First-principles data

When Y2Cl3 (C2/m) is measured, a = 15.144, b = 3.825, c = 10.077 Å (powder, Guinier X-ray diffraction, on the paper's own axes). With PBE, we obtain for yttrium sesquichloride (Y₂Cl₃) in C2/m, No. 12 (under biaxial strain of +2.4% in the (001) plane) (remark: doubtful) a lattice parameter a of 16.08 Å and a c of 10.31 Å. Calculations on a sheet of Hf2VSe6 with PBE yield a lattice parameter a of 3.650 Å, a b-axis lattice constant of 18.97 Å, a ⟨d_NN⟩ of 2.608 Å and a thickness d from the bottommost to the topmost atom of 3.231 Å. Experimentally, unstrained Y2CoGa8 (Ho2CoGa8 type, P4/mmm) has a = 4.226, c = 11.04 Å. Calculations on Y₂CoGa₈ in P4/mmm, No. 123 (-2% uniaxial deformation along [001]) with PBE yield a lattice parameter a of 4.268 Å, a c of 10.93 Å, a mass per unit volume of 6.629 g/cm³, a ⟨d_NN⟩ of 2.757 Å, a minimum first-shell distance around Ga of 2.487 Å and a maximum first-shell bond length around gallium of 3.018 Å. Calculations on ordered W₀.₅Mo₀.₅Al₅ in P312, No. 149 (under biaxial strain of -1% in the (0001) plane) with PBEsol yield a lattice parameter a of 4.833 Å, a c of 8.875 Å, a mass per unit volume of 5.083 g/cm³, a ⟨d_NN⟩ of 2.737 Å, a minimum first-shell distance around W of 2.739 Å and a maximum first-shell bond length around tungsten of 2.790 Å. With PBE+D3(BJ), we obtain for InGa₃Se₂S₂ in P3m1, No. 156 (pressure: 1 GPa) a lattice parameter a of 3.731 Å, a c of 15.63 Å, a mass per unit volume of 4.812 g/cm³, a ⟨d_NN⟩ of 2.452 Å, a minimum first-shell distance around Se of 2.463 Å and a maximum first-shell bond length around selenium of 2.465 Å. In the lab, Cu2O (Pn-3m) shows a = 4.268 Å (cuprite) and a density of 6 g/cm³ (cubic). Calculations on cuprite cuprous oxide with PBEsol yield a lattice parameter a of 4.220 Å, a mass per unit volume of 6.322 g/cm³ and a ⟨d_NN⟩ of 1.827 Å. With PBE, we obtain for Ta₃Ge₅ in Pmmm, No. 47 a lattice parameter a of 3.652 Å, a b-axis lattice constant of 3.677 Å, a c of 10.18 Å, a mass per unit volume of 11.00 g/cm³ and a ⟨d_NN⟩ of 2.642 Å. Experimentally, Fe3Pd (Pm-3m) has a = 3.818 Å (diffraction). Calculations on L12-ordered Fe₃Pd (spin-unpolarized) with PBEsol yield a lattice parameter a of 3.536 Å, a mass per unit volume of 10.29 g/cm³ and a ⟨d_NN⟩ of 2.500 Å. With PBE, we obtain for Sc₃CoSi₂Ge in Pnma, No. 62 a lattice parameter a of 11.66 Å, a b-axis lattice constant of 4.023 Å and a c of 10.11 Å. Calculations on Mo₄Cr₄CN₇ in P3m1, No. 156 (under biaxial strain of +0.8% in the (0001) plane) with PBE (remark: doubtful) yield a lattice parameter a of 2.806 Å, a c of 21.70 Å, a mass per unit volume of 7.875 g/cm³, a ⟨d_NN⟩ of 2.087 Å, a minimum first-shell distance around Cr of 2.043 Å and a maximum first-shell bond length around chromium of 2.072 Å. Calculations on Sc₂ZrAs₂S₂ in Pmmm, No. 47 (under biaxial strain of +1.5% in the (010) plane) with PBEsol yield a lattice parameter a of 5.242 Å, a b-axis lattice constant of 5.252 Å, a c of 5.381 Å, a mass per unit volume of 4.428 g/cm³, a ⟨d_NN⟩ of 2.622 Å and a minimum first-shell distance around As of 2.621 Å. Calculations on BeIBr in Ima2, No. 46 (under biaxial strain of -1.2% in the (001) plane) with r2SCAN+D3(BJ) yield a lattice parameter a of 5.689 Å, a b-axis lattice constant of 5.878 Å, a c of 10.99 Å, a mass per unit volume of 3.900 g/cm³, a ⟨d_NN⟩ of 2.263 Å and a minimum first-shell distance around I of 2.412 Å. Calculations on Li₂GaAlO₄ in Pc, No. 7 (under biaxial strain of +2% in the (001) plane) with PBEsol yield a lattice parameter a of 5.054 Å, a b-axis lattice constant of 6.457 Å, a c of 5.261 Å, a mass per unit volume of 3.377 g/cm³, a ⟨d_NN⟩ of 1.853 Å and a minimum first-shell distance around O of 1.775 Å. With r2SCAN, we obtain for YMg3 in Fm-3m (at 3 GPa) a lattice parameter a of 7.152 Å, a mass per unit volume of 2.938 g/cm³, a ⟨d_NN⟩ of 3.097 Å and an average distance from the Mg site to its 8 nearest neighbors of 3.097 Å. Calculations on ordered Mg₀.₂₅Zn₀.₇₅S in Pmn2₁, No. 31 with PBEsol yield a lattice parameter a of 3.831 Å, a b-axis lattice constant of 13.38 Å, a c of 6.248 Å, a mass per unit volume of 3.617 g/cm³ and a ⟨d_NN⟩ of 2.334 Å. With rVV10, we obtain for PdSeS in Pca2₁, No. 29 (under biaxial strain of +0.75% in the (001) plane) a lattice parameter a of 7.647 Å, a b-axis lattice constant of 5.897 Å, a c of 5.740 Å, a mass per unit volume of 5.580 g/cm³, a ⟨d_NN⟩ of 2.325 Å and a minimum first-shell distance around Pd of 2.391 Å. Calculations on Cu₂BiSb in P6̄m2, No. 187 with PBE yield a lattice parameter a of 4.310 Å, a c of 5.167 Å, a mass per unit volume of 9.149 g/cm³, a ⟨d_NN⟩ of 2.655 Å, a minimum first-shell distance around Sb of 2.786 Å and a maximum first-shell bond length around antimony of 2.786 Å. Calculations on Ta₂WMoP₄ in Pmm2, No. 25 (-0.5% uniaxial deformation along [100]) with r2SCAN yield a lattice parameter a of 3.257 Å, a b-axis lattice constant of 6.511 Å, a c of 5.681 Å, a mass per unit volume of 10.55 g/cm³, a ⟨d_NN⟩ of 2.477 Å and a minimum first-shell distance around Mo of 2.465 Å. Experimentally, CsO2 (CaC2 type, I4/mmm) at ambient pressure has a = 6.29 Å (larger face-centred tetragonal cell). Experimentally, CsO2 (tetragonal, I4/mmm) at ambient pressure has a density of 3.8 g/cm³ (X-ray density, powder X-ray diffraction). Calculations on tetragonal cesium superoxide in I4/mmm, No. 139 (pressure: 1 GPa) with PBE yield a lattice parameter a of 4.384 Å, a c of 7.249 Å, a mass per unit volume of 3.930 g/cm³, a ⟨d_NN⟩ of 1.883 Å, a minimum first-shell distance around Cs of 2.949 Å and a maximum first-shell bond length around cesium of 3.173 Å. With PBE, we obtain for Al2AsP in P-4m2 a lattice parameter a of 3.972 Å, a c of 5.616 Å, a mass per unit volume of 2.996 g/cm³, a ⟨d_NN⟩ of 2.418 Å, a minimum first-shell distance around Al of 2.403 Å and a maximum first-shell bond length around aluminum of 2.462 Å. With PBE, we obtain for Fe₂Ni₂N in P4/mmm, No. 123 a lattice parameter a of 3.754 Å, a c of 3.800 Å, a mass per unit volume of 7.539 g/cm³, a ⟨d_NN⟩ of 2.037 Å, a minimum first-shell distance around Fe of 1.900 Å and a maximum first-shell bond length around iron of 2.671 Å. Calculations on Mg2PrNi9 in R-3m with PBE yield a lattice parameter a of 4.893 Å and a c of 23.62 Å. With PBEsol, we obtain for HfSnSe4 in R-3m a lattice parameter a of 4.550 Å, a c of 24.01 Å, a mass per unit volume of 7.095 g/cm³, a ⟨d_NN⟩ of 2.760 Å and a smallest separation between any tin atom and another atom of 2.924 Å. In experiments on LaRu2Ge2 (I4/mmm) at ambient pressure, a = 4.314, c = 10.129 Å (polycrystal, X-ray diffraction). Calculations on LaRu₂Ge₂ in I4/mmm, No. 139 (pressure: 8 GPa) with LDA yield a lattice parameter a of 4.183 Å, a c of 9.762 Å, a mass per unit volume of 9.456 g/cm³, a ⟨d_NN⟩ of 2.556 Å and an average distance from the Ru site to its 4 nearest neighbors of 2.392 Å.